DFT results

OFR2 predicts that PbGe4O9 in C2 (+3.6% uniaxial strain along [100], other dimensions held) has a calculated minimum direct band gap of 3.659 eV.
HSE06 hybrid DFT predicts that NbMnFeGa in P-43m has a magnetic moment per atom of 1.28 μB/atom.
r2SCAN meta-GGA predicts that NiAs-type SV (at 5 gigapascals) has a unit-cell parameter a of 3.140 Å, a lattice parameter c of 6.035 Å, a density of 5.349 g/cm³, a mean NN distance of 2.359 Å, a minimum first-shell distance around S of 2.359 Å and a distance from S to its farthest first-shell neighbor of 2.359 Å. As measured, SV (NiAs type, P63/mmc) at ambient pressure has a = 3.37 Å. As measured, SV (hexagonal, P63/mmc) at ambient pressure has a density of 4.89 g/cm³ (theoretical density).
r2SCAN meta-GGA predicts that ordered AgAl0.5Ga0.5Se2 in I-4 has a unit-cell parameter a of 6.005 Å, a lattice parameter c of 10.96 Å, a density of 5.279 g/cm³, a mean NN distance of 2.465 Å, a minimum first-shell distance around Ga of 2.421 Å and a distance from Ga to its farthest first-shell neighbor of 2.421 Å.
rSCAN predicts that intermetallic YAgCuSn in F-43m (remark: doubtful) has a Fermi-surface average of vF of 8.717 10⁵ m/s.
PET-OMAD-S (machine-learned potential) gives K4AuI2Cl in P-1 a formation energy per atom of -1.27 eV/atom.
GFN1-xTB (tight binding) predicts that an isolated sheet of tungsten molybdenum sulfide WMo2S6 (in-plane εxx = εyy = +4.5%) has an effective mass of electrons of 0.47 m_0.
HSE06 hybrid DFT predicts that intermetallic HfPdGa in P-62m has a Voigt–Reuss–Hill shear modulus of 77.53 GPa, an isotropic Young's modulus in the Voigt–Reuss–Hill (VRH) scheme of 199.5 GPa, an elastic stiffness constant C11 of 258.4 GPa, an elastic stiffness constant C12 of 100.3 GPa, an elastic stiffness constant C13 of 120.1 GPa and an elastic stiffness constant C33 of 206.8 GPa.
EV93 gives CdHgZn2S4 in I-42m an effective mass of electrons of 0.18 m_0.
vdW-DF-cx gives MgAgCd2Te4 in Ama2 (on the lattice of MgAgZn2Te4) a density of states within about 0.4 eV of the Fermi energy of 0.410 states/eV per atom.
MACE-MPA-0 (machine-learned potential) gives ScSnIO6 in P312 an elastic stiffness constant C44 of 78.95 GPa, a Voigt-Reuss-Hill Poisson ratio ν_VRH of 0.311, a polycrystalline longitudinal elastic wave velocity vl of 6.416 km s⁻¹, a transverse sound velocity vt of the polycrystalline aggregate of 3.360 km s⁻¹ and an elastic Debye temperature θD of 479.1 K.
MACE-MPA-0 (machine-learned potential) gives monoclinic NbTe2 (biaxially strained by +3% in the (010) plane) a cell volume per atom of 29.1 Å^3/atom. When unstrained NbTe2 (C2/m) is measured, the volume is 26.20 Å³/atom (diffraction).
HSEsol predicts that intermetallic Pd2Rh2Cu in Cmcm (at the lattice parameters of Ni2Pd2Cu) has a calculated band-gap energy of 0.00 eV.
GW (G0W0 from r2SCAN) predicts that C4H16Cl6N2Pt in Immm (-2.4% axial strain in the [100] direction) has a calculated minimum direct band gap of 4.971 eV.
PBEsol+DMFT predicts that the copper vanadium aluminum telluride CuV4AlTe8 in P-42m has a max. long-lived d moment (PM state) of 2.307 μ_B and a largest unscreened (instantaneous) d-shell local moment of 2.703 μ_B.
HSE06 hybrid DFT gives perovskite-type O3RbTa a density of 8.001 g/cm³, a mean NN distance of 2.180 Å, a unit-cell parameter a of 4.026 Å and a mean bond length between the Rb site and its 12 nearest neighbours of 2.847 Å. Experiment gives it a = 4.041 Å (300 K, synchrotron powder XRD).
DFT (PBEsol) predicts that the calcium lanthanum gallium silicide CaLaGaSi in Amm2 has a bulk modulus K of 57 GPa.
r2SCAN meta-GGA predicts that intermetallic Cu3Ga2Sn in Amm2 has a calculated band-gap energy of 0.00 eV.
r2SCAN meta-GGA predicts that intermetallic NiAu6In2 in C2/m has a cell volume per atom of 17.5 Å^3/atom.
r2SCAN meta-GGA gives cubic perovskite CaO3V a density of 4.254 g/cm³, a mean NN distance of 2.050 Å, a unit-cell parameter a of 3.786 Å and a mean bond length between the Ca site and its 12 nearest neighbours of 2.677 Å. Measurements on it find a = 3.76 Å (cubic perovskite). Measurements on CaO3V (perovskite type, Pnma) find a density of 4.291 g/cm³ (X-ray cell volume).
DFT (PBEsol) predicts that the strontium tungsten oxide SrWO4 in I4_1/amd has a bulk modulus K of 67 GPa. When SrWO4 (I41/a) is measured, the bulk modulus is 64 GPa.
TPSS predicts that SnGeSe2 in P21/m has a calculated band-gap energy of 0.61 eV.
r2SCAN meta-GGA gives CuCo2GaTe4 in I-42m (remark: not the ground state; doubtful) a formation energy per atom of -0.01 eV/atom.
WC gives the calcium cobalt nickel germanide CaCoNiGe2 in P4_2/mmc a density of states within about 0.2 eV of the Fermi energy of 0.668 states/eV per atom, a DOS spin polarization near EF of -3.31 % and a largest local magnetic moment (spin contribution) of 0.570 μ_B.